DFT results

| compound | space group | case | method | Gibbs free energy relative to the stable Pourbaix phases at 1.5 V and pH 13 [eV/atom] | proportion of atoms other than O and H forming aqueous or gaseous species at 1.5 V and pH 13 [%] | volume of O-bearing solid corrosion products normalized to the volume of material consumed (pH 13, 1.5 V) |
|---|---|---|---|---|---|---|
| Fe1 Ir1 Na1 O6 Sr1 | R3 | pH: 13 | a Pourbaix diagram (r2SCAN+U, with tabulated energies of ions and oxides) | 0.08 | 75 | 0.2 |
| Cu1 Fe1 Na2 O4 | R-3m | pH: 13 | a Pourbaix diagram (r2SCAN+U, with tabulated energies of ions and oxides) | 0.15 | 50 | 0.6 |